Compound & Space group & System & Theory & Remark & Result & measured \\
\hline
tetragonal NiIr₃Si₂ & P4̄m2 & neutral Ir_Si defect, 24-atom host supercell, chemical potentials taken from the elemental phases & AM05 & doubtful: it includes the strain energy of another functional's geometry & formation energy 3.69 eV & - \\
Al & R-3m & - & r2SCAN & - & density of states within about 0.2 eV of the Fermi level 0.379 states/eV per atom; mean Fermi velocity 13.02 10⁵ m/s & - \\
AgInGeSe4 & I-4 & neutral In vacancy, 35-atom cell & HSE06 & - & calculated gap between filled and empty levels 1.028 eV; net spin moment of the cell 1 μB; largest spin moment on one atom 0.286 μB & - \\
rhombohedral ordered In₀.₂₅Ga₀.₇₅S & R3m & neutral V_S defect (site 2 of 4), 32-atom host supercell, chemical potentials taken from the elemental phases & rVV10 & - & formation energy 1.94 eV & - \\
orthorhombic BiFe₂SbO₈ & Immm & - & PBEsol & not the ground state; doubtful & shear modulus (Hill average) 70.75 GPa; Young's modulus (Hill average) 183.9 GPa; highest zone-centre vibration of the computed cell 651.4 cm⁻¹; energy of mixing from FeBiO4 and FeSbO4 in the Cmmm structure 6.229 meV/atom; Poisson's ratio (Hill average) 0.299; longitudinal speed of sound in a polycrystal 5.919 km/s & - \\
SrPt4Ge12 & Im-3 & Si substituting for Ge, 1 in 24 & HSE06 & - & density of states within about 0.4 eV of the Fermi level 0.400 states/eV per atom & - \\
tetragonal MnSr₂O₃F & P4/nmm & - & PBEsol & not the ground state & magnetic moment 0.57 μB per atom & - \\
rhombohedral NbTa₂TiC₃ & R3m & neutral V_C defect (next to 3 Nb and 3 Ta), 28 atoms per supercell & r2SCAN & - & density of states within about 0.4 eV of the Fermi level 0.511 states/eV per atom & - \\
ordered LaP₀.₈As₀.₂ & - & (001) thin film, around 11 Å thick, {110} surface in the parent cubic setting, substitutional Ce on the outermost La sites & PBEsol & - & density of states within about 0.2 eV of the Fermi level 2.094 states/eV per atom; spin polarisation near the Fermi level 81.43 %; largest spin moment on one atom 0.746 μB & - \\
Y4Pt4GaSn & P4/m & - & PBEsol & - & density of states within about 0.4 eV of the Fermi level 0.583 states/eV per atom & - \\
tetragonal ordered Hf₀.₂₅Zr₀.₇₅N (110) surface & P4/mmm & film 9.1 angstroms in thickness & HSE06 & - & density of states within about 0.2 eV of the Fermi level 0.354 states/eV per atom & - \\
triclinic ordered Sn₀.₂₅Si₀.₇₅STe & P1 & - & HSE06+D3(BJ) & - & calculated band gap 2.05 eV & - \\
monoclinic CoCaF₅ & C2/c & neutral Coᵢ defect, 28-atom host supercell, chemical potentials taken from the elemental phases & HSE06 & not the ground state; doubtful: it includes the strain energy of another functional's geometry & formation energy -2.50 eV & - \\
triclinic WK₂O₃S & P1̄ & Nb_W defect, on 1 of 4 sublattice sites & r2SCAN & - & net spin moment of the cell 1 μB; largest spin moment on one atom 0.457 μB & - \\
trigonal RhLiKF₆ & P312 & neutral Hᵢ defect, 27 atoms per supercell & LDA & doubtful: the moment doesn't fit the electron count, so bands are partly filled on this k-mesh & calculated widest gap near the Fermi level 1.883 eV; calculated gap between filled and empty levels 0.000 eV & - \\
spinel MnYb₂Se₄ & - & - & PBEsol & - & lattice constant a 11.26 Å & a = 11.42 Å (spinel) \\
tetragonal ordered SrZn₂Ge₀.₅Si₁.₅ & P4̄m2 & neutral Si_Zn defect (site 3 of 3), 30-atom host supercell, chemical potentials taken from the elemental phases & HSE06 & doubtful: it includes the strain energy of another functional's geometry & formation energy 0.61 eV & - \\
monoclinic Al₃Ga₄N₃P₄ & Cm & - & PBEsol+D3(BJ) & - & calculated gap between filled and empty levels 0.000 eV & - \\
monoclinic Bi₂Sb₄S₄Te₅ & Cm & ultrathin sheet, 1-layer & rVV10 & - & formation energy -0.18 eV per atom & - \\
tetragonal Ga₂MnS₄ & I4̄ & Pb_Ga defect (site 1 of 2), on 1 of 10 sublattice sites & LDA & doubtful: it includes the strain energy of another functional's geometry & substitution energy 1.67 eV & - \\
orthorhombic Hf₂Ti₃C₂N₃ & Imm2 & neutral Hf_Ti defect (site 1 of 3), 50-atom host supercell, chemical potentials taken from the elemental phases & r2SCAN & - & formation energy -0.18 eV & - \\
tetragonal AlAuTa₂ (110) surface & P4/mmm & film 6.0 angstroms in thickness & BEEF-vdW & - & work function 4.28 eV & - \\
orthorhombic NbYN₂O (010) surface & Pmc2₁ & film 12.3 angstroms in thickness & r2SCAN+D3(BJ) & - & electron affinity 3.08 eV & - \\
rhombohedral SnPbO₃ & R3̄ & - & HSE06 & doubtful: it relaxed to a cell whose proportions differ from the given one's by over 8% & volume 19.3 Å³ per atom & SnPbO3 (Fd-3m): volume = 15.39 Å³/atom (diffraction) \\